Simulation summary

crystal & space group & system & measured & method & remark & result \\
\hline
HfZrN2 & P4/mmm & wavelength: 633, thickness: 10 & - & r²SCAN & - & contrast of the reflectance between polarisations at 633 nm 0 points \\
Ni4DyB(20-21) surface & P6/mmm & no spin & - & r²SCAN & - & surface energy 2.23 J/m2 \\
FeNiB2 & Pmn21 & - & - & r²SCAN & - & magnetic moment 0.00 μB/atom \\
half-Heusler BiRhZr(100) surface & - & - & - & r²SCAN & - & surface energy 1.53 J/m2 \\
anatase-type ZrO2 & I41/amd & - & ZrO2 (monoclinic, P21/c): smallest direct gap 5.3 eV (electron energy loss spectroscopy) & HSE06 & - & theoretical least direct gap 5.78 eV \\
CoRuSi2 & P4/mmm & - & - & r²SCAN & the magnetic order is undecided & largest atomic moment 1.06 μB; magnetisation 0.25 T; size of the spin polarisation at Fermi level 34 %; lead of parallel spins over the best other order 0.0 meV per magnetic atom \\
SbBr4(100) surface & P-43m & - & - & r²SCAN+rVV10 & - & work function 6.05 eV \\
IrOsBaP2 & I-4m2 & - & - & r²SCAN & - & magnetic moment 0.00 μB/atom \\
Al3Os2WGe2(001) surface & P4/mmm & - & - & r²SCAN & - & surface energy 1.66 J/m2 \\
AuIn5Te8 & P-42m & temperature: 600, bands: hse06, carriers: holes, doping: 19 & - & strained cells' levels (r²SCAN, without spin-orbit coupling) & - & holes' deformation potential 1.8 eV \\
Zr6Hf5PtS24 & P-31m & - & - & HSE06+D3 & - & theoretical least direct gap 1.59 eV; density 5.27 g/cm³; energy above competing phases 38 meV/atom \\
Be4Cu & I4/m & - & - & r²SCAN & - & formation energy -0.05 eV/atom \\